With r²SCAN, we obtain for GaPtLa (P-62m, hexagonal) a magnetic moment of 0.0 μB/atom.
With r²SCAN, we obtain for Gd6PdAl2 (Immm) a magnetic moment of 0.0 μB/atom.
Calculations on La2Ru2Br (Amm2) (no spin) with r2SCAN+rVV10 yield a volume of 27 Å³/atom.
Calculations on HgRbCl3 (C2/m, monoclinic) with r2SCAN+rVV10 yield a density of 4.46 g/cm³ and a cohesive energy of 2.54 eV/atom.
With r2SCANh, we obtain for NaKO (I-4, tetragonal) a volume of 18 Å³/atom.
With r²SCAN, we obtain for SrMgSn (F-43m) a volume of 34 Å³/atom. Experiment gives SrMgSn (Pnma) a volume of 29.35 Å³/atom (diffraction).
Calculations on BeSO4 (I-43d) with r²SCAN yield a density of 2.38 g/cm³, an energy above competing phases of 28 meV/atom and a cohesive energy of 4.97 eV/atom. When BeSO4 (tetragonal, I-4) is measured, the density is 2.443 g/cm³.
With r²SCAN, we obtain for Co5CeP3 (P4/mmm, tetragonal) a largest atomic moment of 1.37 μB, a magnetisation of 0.61 T, a size of the spin polarisation at Fermi level of 35 % and a lead of parallel spins over the best other order of 10 meV per magnetic atom.
With r²SCAN, we obtain for Pb2Ni3S2 (R-3m, rhombohedral) a formation energy of -0.4 eV/atom.
Calculations on Mg2Fe2O5 (Cmcm) with r2SCAN+U yield a magnetic moment of 0.0 μB/atom.
With r2SCAN+U, we obtain for beta-CrRbCl3 (C2/m, monoclinic) a magnetic moment of 0.0 μB/atom.
Calculations on beta-ZrNCl with r2SCAN+D3 yield a volume of 17 Å³/atom. Experiment gives it a volume of 17.29 Å³/atom (diffraction).
Calculations on NiCeLi (Pnma, orthorhombic) with r²SCAN (remark: the magnetic order is undecided) yield a largest atomic moment of 0.79 μB, a magnetisation of 0.20 T, a size of the spin polarisation at Fermi level of 47 % and a lead of parallel spins over the best other order of 3.9 meV per magnetic atom.
With GGA-PBE, we obtain for GaCsSe2 (C2/c, monoclinic) a formation energy of -1.0 eV/atom.
Calculations on As2TeSe2 (Cmc21, orthorhombic) (start: r²SCAN) with GW (G0W0@r2SCAN) yield a calculated band gap of 1.9 eV. Measurements on As2TeSe2 (amorphous) find an optical gap of 1.0 eV (298 K, photon energy where absorption coefficient is about 8 cm-1, optical transmission).
With GGA-PBE, we obtain for Ni2EuP2 (I4/mmm, tetragonal) a magnetic moment of 0.0 μB/atom.